Calculated properties

r²SCAN predicts that PaAl3 in I4/mmm has a B_0 of 93 GPa.

GGA-PBE gives DyRu₂Si₂ in I4/mmm a B_0 of 153 GPa.

GGA-PBE predicts that Li2Al3B10 in Cmmm has a B_0 of 168 GPa.

r²SCAN predicts that UNi in Fd-3m has a B_0 of 180 GPa.

r²SCAN predicts that Eu₂H₃Br in P-3m1 has a B_0 of 42 GPa.

GGA-PBE predicts that PrSiB₃ in Cmmm has a B_0 of 140 GPa.

r2SCAN+U gives MgBeMnO₄ in Pnma a B_0 of 170 GPa.

r2SCAN+rVV10 gives BiInO₃ in Pnma a B_0 of 154 GPa.

GGA-PBE gives TiSn2O6 in P42/mnm a B_0 of 184 GPa.

r²SCAN gives AgTaO₃ in R-3c a B_0 of 182 GPa.

r2SCAN+rVV10 gives Sb₂O₅ in C2/c a B_0 of 159 GPa.

r²SCAN gives TaOsGe in F-43m a B_0 of 208 GPa.

r²SCAN gives VRh₆GaH₂ in Fm-3m a B_0 of 253 GPa.

r²SCAN gives IrSb in P63/mmc a B_0 of 178 GPa.

r²SCAN predicts that LiBeN in P4/nmm has a B_0 of 133 GPa.

r²SCAN predicts that NiRuGa₂ in Fm-3m has a B_0 of 201 GPa.

r2SCAN+U gives Co₂O₃ in C2/m a B_0 of 145 GPa.

r²SCAN predicts that SrMg2Bi2 in P-3m1 has a B_0 of 37 GPa.

r²SCAN predicts that Ba₄Mo₁₃O₁₄N₇ in Pmna has a B_0 of 224 GPa.

r²SCAN gives ScHfW₂B₆ in Amm2 a B_0 of 281 GPa.

r²SCAN predicts that B2 FeCo in Pm-3m has a B_0 of 201 GPa. Experimentally, it has a bulk modulus of 188 GPa (300 K).

r²SCAN predicts that CaAl₂O₄ in P2/m has a B_0 of 155 GPa.

r²SCAN gives Mn2RuBe in F-43m a B_0 of 148 GPa.

r²SCAN gives NaPd2CuZn2 in Cmmm a B_0 of 92 GPa.

r2SCAN+rVV10 predicts that SrCrF₄ in I4/mcm has a B_0 of 76 GPa.

r²SCAN gives LuAgCd in P-62m a B_0 of 79 GPa.

GGA-PBE predicts that Ti₅MoCu₂ in I4/mmm has a B_0 of 130 GPa.

r2SCAN+rVV10 gives RbTaN₂Br₆ in I-4m2 a B_0 of 12 GPa.

r2SCAN+rVV10 predicts that Li₂SrPb in Fm-3m has a B_0 of 31 GPa.

r2SCAN+rVV10 predicts that Ba₂InO₃Br in P4/nmm has a B_0 of 67 GPa.

r²SCAN gives LaEu2Be2Si4 in Amm2 a B_0 of 76 GPa.

r²SCAN gives Y3Mg2CoSi3 in Amm2 a B_0 of 72 GPa.